First-principles data

hcp Ag (space group P63/mmc) (-3.6% biaxial (0001) strain at constant perpendicular cell length) was studied in r²SCAN, where its N(E) within ~0.2 eV of EF equals 0.266 states/eV per atom, its average Fermi velocity equals 14.20 10⁵ m/s and its average in-plane normal stress (+ tensile, − compressive) equals -11.33 GPa.

orthorhombic LiEuGdTe3 (space group Pnma) was studied in PBE+U, where its volume equals 31 A^3/atom.

Within vdW-DF2, cubic Cs2NaAlCl6 (space group Fm-3m) is found to have a volume of 29 A^3/atom.

A nanosheet of MgSn5O6 was studied in PBE0@PBE (remark: doubtful), where its E_vac − E_CBM equals 1.7 eV.

Co (space group Fm-3m) was studied in optB88-vdW, where its N(E) within ~0.2 eV of EF equals 1.195 states/eV per atom, its average Fermi velocity equals 3.621 10⁵ m/s, its spin polarization near EF equals -75.55 %, its shear modulus (VRH average) equals 100.4 GPa, its modulus of elasticity (Hill average) equals 261.0 GPa and its single-crystal elastic constant C11 equals 296.4 GPa. Experimentally, it has a Young's modulus of 199.7 GPa (β (fcc), 298 K) and a C11 of 225 GPa (298 K). Experimentally, Co (P63/mmc) has a shear modulus of 76.5 GPa.

orthorhombic Au3Ga3Bi2 (space group Pmm2) was studied in PBE, where its volume equals 25 A^3/atom.

tetragonal NaMnAs (space group P4/nmm) ([110]–[001] shear strain: +2.25%) was studied in PBE, where its computed VBM–CBM gap equals 0.4 eV.

cubic CdSe (space group Fm-3m) was studied in PET-OMat-S (machine-learned potential), where its shear modulus (VRH average) equals 30.07 GPa, its modulus of elasticity (Hill average) equals 77.63 GPa, its single-crystal elastic constant C11 equals 107.5 GPa, its single-crystal elastic constant C12 equals 38.97 GPa, its single-crystal elastic constant C44 equals 27.56 GPa and its Poisson's ratio (Hill) equals 0.291. Experimentally, CdSe (P63mc) has a shear modulus of 15.3 GPa, a Young's modulus of 41 GPa (polycrystal, 298 K) and a Poisson's ratio of 0.37.

bcc Fe (space group Im-3m) was studied in PBE, where its mass per unit volume equals 8.120 g/cm^3, its mean nearest-neighbour distance equals 2.457 Å, its lattice parameter along the a axis equals 2.837 Å and its mean distance d_avg of the 8 nearest atoms from the Fe site equals 2.457 Å. When Fe (Im-3m) is measured, the density is 7.874 g/cm³ (at STP) and a = 2.932 Å (bcc, high-temperature, above 1394 C).

Si8CGe7 (space group Amm2) (-2% uniaxial strain along [100]) was studied in PBEsol, where its computed VBM–CBM gap equals 0.0 eV.

rhombohedral ordered AlSe0.5S0.5 (space group R3m) was studied in LDA, where its volume equals 22 A^3/atom.

cubic ordered Ta3Ga0.5Al0.5 (space group Pm-3) was studied in PET-OMat-S (machine-learned potential) (remark: without LO-TO splitting), where its highest-frequency Γ mode without LO–TO splitting equals 282 cm^-1.

Within LDA, monoclinic Ba4Y2ScInSe10 (space group Cm) (remark: doubtful: it includes the strain energy of another functional's geometry) is found to have a ΔHf of -1.8 eV atom⁻¹.

trigonal SrZn2P2 (space group P-3m1) ([11-20]–[0001] shear strain: +4.5%) was studied in LDA, where its directionally averaged hole effective mass (harmonic mean) equals 0.219 mₑ, its strain energy equals 5.222 meV atom⁻¹ and its tangential stress equals 1.923 GPa.

Within PBE, PdCu3 (space group Pmmm) is found to have a N(E) within ~0.2 eV of EF of 0.312 states/eV per atom and an average Fermi velocity of 7.777 10⁵ m/s.

Within PBE0, orthorhombic ordered PbTi0.5Hf0.5O3 (space group Amm2) is found to have a computed VBM–CBM gap of 4.1 eV.